According to PBE+U, AlVTe2O8 in P21/c has a cell parameter a of 8.321 Å, a b of 4.896 Å, a c-axis lattice parameter of 17.841 Å and a β of 112.42 °. As measured, AlVTe2O8 (P21/c) has a = 7.935 Å (298 K, X-ray diffraction, on the paper's own axes). At the PBE level, orthorhombic Ni4B3 shows a cell parameter a of 11.965 Å, a b of 3.001 Å and a c-axis lattice parameter of 6.581 Å. As measured, Ni4B3 (Pnma) has a = 11.954, b = 2.982, c = 6.568 Å (diffraction, on the paper's own axes). According to LDA, BaLa2ZnO5 in I4/mcm has a cell parameter a of 6.774 Å and a c-axis lattice parameter of 11.383 Å. As measured, BaLa2ZnO5 (I4/mcm) has a = 6.91, c = 11.598 Å (tetragonal, x-ray powder Rietveld refinement). According to PBEsol, KTiO(AsO4) in Pna21 has a cell parameter a of 13.142 Å, a b of 6.580 Å and a c-axis lattice parameter of 10.776 Å. Experiment gives KTiO(AsO4) (Pna21) a = 13.13, b = 6.581, c = 10.781 Å (diffraction, on the paper's own axes).